VTaO5 (space group No. 65); PBEsol; volume 17.1 Å³ per atom; vs experimental value: VTaO5 (Pnma): volume = 16.19 Å³/atom (diffraction)
PbCoH3 (space group No. 63); r2SCAN+rVV10; volume 11.1 Å³ per atom
HfNbTaN3 (space group No. 38); SevenNet-0 (machine-learned potential); bulk modulus 292 GPa
Mg2SSe (space group P3m1); GW (G0W0@LDA); calculated smallest direct gap 3.922 eV
ScInO3 (space group No. 8); SevenNet-l3i5+D3(BJ) (machine-learned potential) (remark: without LO-TO splitting); highest zone-center phonon 637 cm⁻¹
rutile SnO2 (space group P42/mnm); SevenNet-0 (machine-learned potential); volume 12.6 Å³ per atom; vs experimental value: volume = 11.91 Å³/atom (diffraction)
ZnSiN2 (space group No. 156), +2.25% biaxial strain in the (0001) plane; PBE; lowest optical phonon at the zone centre (negative if imaginary) 166.8 cm⁻¹
rock-salt LaP (space group No. 225); PET-OMat-S (machine-learned potential); bulk modulus 69 GPa; vs experimental value: bulk modulus = 67 GPa
ordered PbS0.5Se0.5 (space group No. 129); r2SCAN; volume 28.1 Å³ per atom
FeMn3La2Si4 (space group No. 115); PBE; formation energy -0.55 eV per atom
Ti2SrBaO6 (space group No. 6), at 1.5 GPa; rSCAN; calculated band gap 2.39 eV; vs experimental value: Ba0.5Sr0.5TiO3 (alloy, Pm-3m): optical gap = 3.2 eV (film, spin-coated at 8000 rpm on Si, annealed at 850 C, Tauc plot from reflectance)
Be2RbBO3F2 (space group No. 155), on the lattice of KBe2BO3F2; PBEsol (remark: doubtful); hole mass (harmonic mean over directions) 2.496 m_e